- Zn5Se2Te3 (R3m): PET-MAD-S 1.6 (machine-learned potential) volume 26.2 A^3/atom
- AlCu (P-6m2), +1% uniaxial strain along [1-100]: DFT (PBE) volume 13.8 A^3/atom [lab value: unstrained AlCu (C2/m): volume = 14.03 Å³/atom (diffraction)]